L12 Cu₃Pd, -0.8% equibiaxial strain in (001) by PBEsol -> density 10.17 g cm⁻³, average nearest-neighbor distance ⟨d_NN⟩ 2.563 Å, smallest first-neighbour distance of copper 2.563 Å, largest Cu–ligand distance in the first coordination shell 2.587 Å, strain along the (001) plane normal 1.092 %
NiAs-type SnCu by PBEsol -> density 8.270 g cm⁻³, average nearest-neighbor distance ⟨d_NN⟩ 2.588 Å, lattice parameter a 4.118 Å, unit-cell edge length c 4.984 Å, avg. NN distance at the Cu site (8 neighbors) 2.636 Å [experimental value: a = 4.19, c = 5.08 Å (NiAs type)]
PtRu₂ in P-3m1 by PBEsol -> density 15.81 g cm⁻³, average nearest-neighbor distance ⟨d_NN⟩ 2.607 Å, lattice parameter a 2.694 Å, unit-cell edge length c 6.636 Å, avg. NN distance at the Pt site (12 neighbors) 2.735 Å
MgPbSe2 in R-3m by PBEsol -> density 6.652 g cm⁻³, average nearest-neighbor distance ⟨d_NN⟩ 2.836 Å, lattice parameter a 4.073 Å, unit-cell edge length c 20.30 Å, avg. NN distance at the Pb site (6 neighbors) 3.036 Å
Ga3AlSb4 in P-43m by PBEsol (remark: doubtful) -> density 5.221 g cm⁻³
TiO2(B) in C2/m by r2SCAN -> density 3.699 g cm⁻³, average nearest-neighbor distance ⟨d_NN⟩ 1.856 Å, lattice parameter a 12.21 Å, unit-cell edge length b 3.744 Å, unit-cell edge length c 6.560 Å, lattice angle β of the conventional cell 107.0 deg [experimental value: density = 3.73 g/cm³ (TiO2(B), monoclinic), a = 12.179, b = 3.741, c = 6.525 Å (powder, diffraction, on the paper's own axes)]
Ti₃BPb in Pm-3m by PBEsol -> density 7.533 g cm⁻³, average nearest-neighbor distance ⟨d_NN⟩ 2.330 Å, lattice parameter a 4.304 Å, avg. NN distance at the Ti site (2 neighbors) 2.152 Å
W₇Ta in Im-3m by PBEsol -> density 19.19 g cm⁻³, average nearest-neighbor distance ⟨d_NN⟩ 2.742 Å, lattice parameter a 6.333 Å, avg. NN distance at the Ta site (8 neighbors) 2.742 Å
O3-NaTiO2 in R-3m by PBEsol -> density 4.114 g cm⁻³, average nearest-neighbor distance ⟨d_NN⟩ 2.127 Å, lattice parameter a 2.956 Å, unit-cell edge length c 16.46 Å, avg. NN distance at the Ti site (6 neighbors) 2.058 Å [experimental value: a = 3.045, c = 16.262 Å (295 K, powder diffraction)]
WZrSi₂ in P-6m2 by r2SCAN -> density 7.935 g cm⁻³, average nearest-neighbor distance ⟨d_NN⟩ 2.459 Å, lattice parameter a 3.897 Å, unit-cell edge length c 5.270 Å, avg. NN distance at the Si site (7 neighbors) 2.568 Å
AlRu₂Si in P4/mmm, (1,1) superlattice by PBEsol -> density 8.438 g cm⁻³, average nearest-neighbor distance ⟨d_NN⟩ 2.522 Å, lattice parameter a 2.929 Å, unit-cell edge length c 5.900 Å, average distance from Al to its 8 nearest neighbors 2.587 Å, average distance from Si to its 8 nearest neighbors 2.500 Å
InP, -1.5% equibiaxial strain in (001) by PBEsol -> density 4.832 g cm⁻³, average nearest-neighbor distance ⟨d_NN⟩ 2.535 Å, smallest first-neighbour distance of indium 2.535 Å, largest In–ligand distance in the first coordination shell 2.535 Å, strain along the (001) plane normal 1.652 % [experimental value: unstrained InP (F-43m): density = 4.81 g/cm³]
SbGa₂AlN₄ in P-4m2 by PBEsol -> density 5.678 g cm⁻³, average nearest-neighbor distance ⟨d_NN⟩ 1.976 Å, lattice parameter a 3.231 Å, unit-cell edge length c 9.646 Å, avg. NN distance at the Sb site (4 neighbors) 2.274 Å
GaBAs2 in R-3m by r2SCAN -> density 6.143 g cm⁻³, average nearest-neighbor distance ⟨d_NN⟩ 2.414 Å, lattice parameter a 3.366 Å, unit-cell edge length c 19.03 Å, avg. NN distance at the B site (6 neighbors) 2.305 Å
half-Heusler PdLuSb by PBEsol -> density 10.04 g cm⁻³, average nearest-neighbor distance ⟨d_NN⟩ 2.787 Å, lattice parameter a 6.436 Å, avg. NN distance at the Pd site (8 neighbors) 2.787 Å [experimental value: a = 6.452 Å (polycrystal, powder X-ray diffraction)]
cubic BAs in F-43m, +3% equibiaxial strain in (001) by PBEsol -> density 5.002 g cm⁻³, average nearest-neighbor distance ⟨d_NN⟩ 2.100 Å, smallest first-neighbour distance of boron 2.100 Å, largest B–ligand distance in the first coordination shell 2.100 Å, strain along the (001) plane normal -1.595 % [experimental value: unstrained BAs (F-43m): density = 5.22 g/cm³]
MoNbTaC₂ in R3m by PBEsol -> density 10.76 g cm⁻³, average nearest-neighbor distance ⟨d_NN⟩ 2.145 Å, lattice parameter a 3.095 Å, unit-cell edge length c 21.98 Å, avg. NN distance at the Ta site (3 neighbors) 2.156 Å
defect chalcopyrite Al₂CdS₄ in I-4 by PBEsol -> density 3.162 g cm⁻³, lattice parameter a 5.522 Å, average distance from Al to its 4 nearest neighbors 2.263 Å [experimental value: density = 3.06 g/cm³ (thiogallate), a = 5.564, c = 10.32 Å (defect chalcopyrite, 298 K)]
MgO, -1% equibiaxial strain in (001) by PBEsol -> density 3.621 g cm⁻³, average nearest-neighbor distance ⟨d_NN⟩ 2.087 Å, smallest first-neighbour distance of oxygen 2.087 Å, largest O–ligand distance in the first coordination shell 2.122 Å, strain along the (001) plane normal 0.635 % [experimental value: unstrained MgO (periclase, Fm-3m): density = 3.6 g/cm³ (298 K)]
TiLuH₄ in P4/mmm by PBEsol -> density 7.415 g cm⁻³, average nearest-neighbor distance ⟨d_NN⟩ 1.966 Å, average distance from Lu to its 8 nearest neighbors 2.112 Å, average distance from Ti to its 8 nearest neighbors 1.937 Å
NbTi₂CN₂ in I4/mmm by PBEsol -> density 6.370 g cm⁻³, average nearest-neighbor distance ⟨d_NN⟩ 2.112 Å, lattice parameter a 3.046 Å, unit-cell edge length c 12.85 Å, avg. NN distance at the Nb site (6 neighbors) 2.166 Å
rutile-type OsO₂ by r2SCAN -> density 11.44 g cm⁻³ [experimental value: density = 11.37 g/cm³ (tetragonal, 294 K)]
BP in P-6m2 by r2SCAN -> density 3.342 g cm⁻³, average nearest-neighbor distance ⟨d_NN⟩ 2.183 Å, lattice parameter a 3.022 Å, unit-cell edge length c 2.625 Å, min. NN distance for B 2.183 Å [experimental value: BP (sphalerite, F-43m): density = 2.9 g/cm³ (low-temperature form)]
ordered Ga₀.₅Al₀.₅N in P3m1 by PBEsol -> density 4.741 g cm⁻³, average nearest-neighbor distance ⟨d_NN⟩ 1.909 Å, lattice parameter a 3.146 Å, unit-cell edge length c 5.096 Å, avg. NN distance at the N site (4 neighbors) 1.922 Å
RhPtCu2 in P4/mmm by PBEsol -> density 13.70 g cm⁻³, average nearest-neighbor distance ⟨d_NN⟩ 2.551 Å, lattice parameter a 3.002 Å, unit-cell edge length c 5.717 Å, avg. NN distance at the Cu site (14 neighbors) 2.728 Å
BAlP₂ in P-4m2 by PBEsol -> density 2.636 g cm⁻³, average nearest-neighbor distance ⟨d_NN⟩ 2.111 Å, lattice parameter a 3.470 Å, unit-cell edge length c 5.217 Å, avg. NN distance at the B site (4 neighbors) 2.043 Å
SnPb₂S₃ in I4/mmm by r2SCAN -> density 6.698 g cm⁻³, average nearest-neighbor distance ⟨d_NN⟩ 2.923 Å, lattice parameter a 4.190 Å, unit-cell edge length c 17.77 Å, avg. NN distance at the S site (6 neighbors) 2.963 Å
rock-salt SnSb in Fm-3m by PBEsol -> density 7.081 g cm⁻³, average nearest-neighbor distance ⟨d_NN⟩ 3.044 Å, lattice parameter a 6.087 Å, avg. NN distance at the Sb site (6 neighbors) 3.044 Å [experimental value: density = 6.94 g/cm³ (B1), a = 6.14 Å (NaCl type)]
InBP₂ in R-3m by PBEsol -> density 5.094 g cm⁻³, average nearest-neighbor distance ⟨d_NN⟩ 2.364 Å, lattice parameter a 3.093 Å, unit-cell edge length c 22.14 Å, avg. NN distance at the B site (6 neighbors) 2.121 Å
AgCuSn in R3m by r2SCAN -> density 8.753 g cm⁻³, average nearest-neighbor distance ⟨d_NN⟩ 2.679 Å, lattice parameter a 3.161 Å, unit-cell edge length c 19.08 Å, avg. NN distance at the Cu site (12 neighbors) 2.925 Å
SnAgY in P6₃mc by PBEsol -> density 7.617 g cm⁻³, average nearest-neighbor distance ⟨d_NN⟩ 2.858 Å, lattice parameter a 4.666 Å, unit-cell edge length c 7.296 Å, avg. NN distance at the Ag site (7 neighbors) 2.912 Å [experimental value: a = 4.683, c = 7.372 Å (polycrystal, X-ray diffraction)]
InAsAlP3 in P3m1 by PBEsol -> density 3.820 g cm⁻³, average nearest-neighbor distance ⟨d_NN⟩ 2.395 Å, lattice parameter a 4.192 Å, unit-cell edge length c 8.845 Å, avg. NN distance at the As site (4 neighbors) 2.406 Å